First-principles data

Formula	Symmetry	System	experimental value	Theory	Remark	Result
hexagonal BaPt₃B₂	P6/mmm	-	-	PET-MAD-S 1.6 (machine-learned potential)	-	average volume per atom 15.3 Å^3/atom
trigonal Sn₂PtSSe₅	P3m1	at 4 GPa	-	r2SCAN+rVV10	-	average volume per atom 21.8 Å^3/atom
monoclinic Pb₂HfGeN₄	Cm	-	-	CAM-B3LYP	-	computed Eg^dir 5.984 eV
tetragonal HfPt₂Au	I4/mmm	-0.5% biaxial strain in the (001) plane	-	PBEsol	-	average volume per atom 16.3 Å^3/atom
tetragonal BaTiSe₃ (barium titanium selenide)	P4mm	-	-	AM05	-	electronic DOS in a window of about ±0.2 eV centered on the Fermi energy 0.259 states/eV per atom
orthorhombic BaHgSe₂	Amm2	+1% uniaxial strain along [100]	unstrained BaHgSe2 (Pmc21): band gap 1.56 eV (optical diffuse reflectance spectroscopy)	HSE06	-	computed E_gap 1.92 eV
monoclinic Cd₂HgZnTe₄	Pm	-	-	PET-OMat-S (machine-learned potential)	-	bulk modulus 35 GPa
LaNi4Al	Cmmm	-	LaNi4Al (P6/mmm): formation enthalpy -246.8 kJ/mol (298 K)	HSE06	-	formation energy per atom -0.44 eV per atom
orthorhombic NiCu₃	Pmmm	-	-	PBEsol	-	electronic DOS in a window of about ±0.2 eV centered on the Fermi energy 0.515 states/eV per atom; mean Fermi velocity ⟨vF⟩ 4.798 10⁵ m/s; arithmetic mean of the Voigt and Reuss shear moduli 65.05 GPa; VRH-averaged elastic modulus E 174.3 GPa; Voigt-Reuss-Hill Poisson ratio ν_VRH 0.340; longitudinal wave speed cL in a polycrystal 5.351 km s⁻¹
orthorhombic RuAl₇	Cmmm	-	-	SG4	-	average volume per atom 15.0 Å^3/atom
orthorhombic Al₅PAs₃Sb	Imm2	-	-	PBEsol	-	transverse sound velocity vt of the polycrystalline aggregate 3.230 km s⁻¹; θD from elastic constants 373.7 K
monoclinic NaAgO₂	C2/c	-	-	r2SCAN+D3(BJ)	-	formation energy per atom -0.74 eV per atom
monoclinic NaO₃ (sodium ozonide)	P2₁	-0.5% uniaxial strain along [001]	-	PET-OMat-S (machine-learned potential)	without LO-TO splitting	ω_max(Γ) 1053 cm⁻¹
BaGeSb	P-6m2	-	-	HSE06	doubtful	electronic DOS in a window of about ±0.2 eV centered on the Fermi energy 0.350 states/eV per atom; mean Fermi velocity ⟨vF⟩ 8.095 10⁵ m/s
tetragonal WFeIrRh	I-4m2	-	-	rMGGAC	-	electronic DOS in a window of about ±0.2 eV centered on the Fermi energy 0.544 states/eV per atom; mean Fermi velocity ⟨vF⟩ 5.065 10⁵ m/s; spin polarization ratio near the Fermi energy -26.75 %; maximum spin magnetic moment on a single atom 3.035 Bohr magnetons
monoclinic Ag₂HgGeS₃Te	Cm	+3% biaxial strain in the (001) plane	-	HSE06	-	computed E_gap 0.76 eV
tetragonal InBSb₂	P-4m2	-1% uniaxial strain along [100]	-	PET-OMat-S (machine-learned potential)	-	lowest zone-center optical phonon frequency (negative if imaginary) 28.87 cm⁻¹
monoclinic InSbS	P2₁/m	-	-	r2SCAN+rVV10	doubtful: it includes the strain energy of another functional's geometry	formation energy per atom -0.51 eV per atom
trigonal ordered HfSe₀.₇₅S₁.₂₅	P3m1	-	-	r2SCAN+rVV10	-	computed Eg^dir 1.240 eV
tetragonal Sr₅Mg	P4/mmm	-	-	PBEsol	-	lowest zone-center optical phonon frequency (negative if imaginary) 43.94 cm⁻¹
orthorhombic ordered TiGe₀.₅Si₁.₅	Pmm2	-	-	BEEF-vdW	-	formation energy per atom -0.31 eV per atom
cubic TiRu₃C	Pm-3m	-	-	SOGGA	-	formation energy per atom -0.26 eV per atom
rhombohedral SnSi₁₃	R3m	-	-	PBEsol	doubtful	lattice contribution to the c-axis thermal conductivity at room temperature 16.59 W m-1 K-1
CaIn2PbI3Br3	P1	-	-	HSE06	doubtful	me* 0.92 mₑ